Task: estimate the HSE06 result for the Ga_Ta^{0} defect in tetragonal Ga2Pd9Ta (space group P4/mmm, #123) (48 atoms/cell).
Answer: density of states within about 0.4 eV of the Fermi level 0.283 states/eV per atom

Q: What does PBEsol give for a (110) film of GaPdBa (≈10-Å-thick layer with the outermost Ba substituted by Sr, indices in the ordered crystal's lattice basis)?
A: The mean distance to the nearest neighbour is 2.647 Å, the height between the outermost atoms is 8.503 Å and the distance from a replaced site to the nearest atom of the rest of the film is 2.864 Å.

Q: What does PBEsol give for the (1 0 0) face of tetragonal Al4Fe3 (space group I4/mmm, #139) (5.9 Å slab)?
A: The net moment is 0.7 μB/atom.

Task: estimate the r2SCAN result for a neutral Na-on-Pd antisite in a sheet of Na2PdCl6 (36-atom cell).
Answer: work function 7.9 eV

Task: estimate the r2SCAN result for the (1 1 0) face of tetragonal BiFeO4 (space group I41md, #109) (4.8 Å slab).
Answer: electron affinity 5.6 eV

Q: What does PET-OMat-S (machine-learned potential) give for the V_Ni^{0} defect (5-fold site) in hexagonal Ni5Ge3 (space group P63/mcm, #193) (32-atom supercell, Ni-rich conditions)?
A: The defect formation energy is 0.3 eV.

Q: What does LDA give for the (0 1 0) face of monoclinic silicon (space group P21/m, #11) (hydrogen-terminated film, 3.8 Å thick) (remark: doubtful: it includes the strain energy of another functional's geometry)?
A: The surface energy relative to the bulk and H2 molecules is 0.060 J/m².

Q: What does r2SCAN+rVV10 give for the Au_Ir defect in tetragonal IrCr5 (space group P4/mmm, #123) (substituted fraction x = 1/4) (remark: doubtful)?
A: The density of states within about 0.4 eV of the Fermi level is 0.562 states/eV per atom, the spin polarisation near the Fermi level is 65.31 %, the net spin moment of the cell is 13.68 μB and the largest spin moment on one atom is 2.832 μB.

Q: What does PBEsol give for tetragonal Ga4PBiSb2 (space group P-42m, #111)?
A: The longitudinal speed of sound in a polycrystal is 4.028 km/s, the transverse speed of sound in a polycrystal is 2.286 km/s and the elastic Debye temperature is 252.5 K.

Task: estimate the PBEsol result for the (10-10) face of hexagonal Ni3Ti3Ge2Si (space group P-62m, #189) (21.3 Å slab).
Answer: surface energy 2.5 J/m2

Task: estimate the HSE06 result for a (110) film of AlZnAuSc (thickness ~9 Å, Cd replacing the outermost Zn atoms).
Answer: theoretical band gap 0.0 eV

Q: What does PBEsol give for triclinic BiGaS2 (space group P-1, #2)?
A: The lattice constant a is 3.521 Å, the lattice constant b is 6.165 Å, the lattice constant c is 8.445 Å, the density is 6.410 g/cm³, the mean distance to the nearest neighbour is 2.503 Å and the mean distance from Ga to its 6 nearest neighbours is 2.441 Å.

Q: What does HSE06+D3 give for a sheet of InGaTe2 (space group P3m1) (2 layers)?
A: The mean distance to the nearest neighbour is 2.688 Å, the height between the outermost atoms is 14.15 Å and the mean spacing of the layers is 8.885 Å.

Q: What does HSE06 give for La8SnBi3Te4 (space group R-3m)?
A: The density of states within about 0.4 eV of the Fermi level is 0.332 states/eV per atom.

Q: What does PBEsol give for the S_Te defect (next to 1 Hg and 3 Mg) in rhombohedral Hg3MgSeTe3 (space group R3m, #160) (substituted fraction x = 1/12)?
A: The substitution energy is -0.7 eV.

Q: What does HISS give for Nb3V2W3 (space group Cmmm)?
A: The density of states within about 0.4 eV of the Fermi level is 0.791 states/eV per atom and the energy of mixing from V5W3 and Nb5W3 in the Cmmm structure is 32.09 meV/atom.

Task: estimate the HSE06 result for Cu substituting for Mg in MgLa2SiO6 (space group R-3) (1 in 7).
Answer: theoretical gap between filled and empty levels 3.305 eV, net spin moment of the cell 1 μB and largest spin moment on one atom 0.799 μB

Experiment gives V2ZnO4 (Fd-3m) an ordered moment of 0.65 μB (for V, in the slightly tetragonal phase below 51 K, at 1.8 K, by neutron diffraction, on a powder).
Q: What does HSE06 give for rhombohedral V2ZnO4 (space group R3m, #160)?
A: The theoretical gap between filled and empty levels is 2.194 eV and the largest spin moment on one atom is 1.903 μB.

Q: What does HSE06 give for the (110) surface of PdNiCu (space group I4mm) (7.5 Å film) (remark: doubtful: the cells may be in different spin or electronic states, so their differences needn't come from the stated change)?
A: The density of states within about 0.2 eV of the Fermi level is 0.250 states/eV per atom, the spin polarisation near the Fermi level is -12.90 % and the largest spin moment on one atom is 1.023 μB.

Q: What does BEEF-vdW give for the (1 0 0) face of tetragonal AlScGe (space group P4/nmm, #129) (11.6 Å slab)?
A: The work function is 4.0 eV.

Q: What does LDA give for the (11-20) face of rhombohedral Y2PTe (space group R-3m, #166) (6.1 Å slab)?
A: The work function is 3.7 eV.

Task: estimate the HISS result for rhombohedral HgSnCs2Br6 (space group R-3, #148) (remark: doubtful).
Answer: mean electron mass 0.21 m_e

Q: What does r2SCAN give for rhombohedral TaSi7C8 (space group R3m, #160)?
A: The density of states within about 0.4 eV of the Fermi level is 0.119 states/eV per atom.

Task: estimate the PBEsol result for the (101) surface of Ni5Cu (space group P4/mmm) (9.6 Å film).
Answer: density of states within about 0.2 eV of the Fermi level 1.560 states/eV per atom, spin polarisation near the Fermi level -77.62 % and largest spin moment on one atom 0.752 μB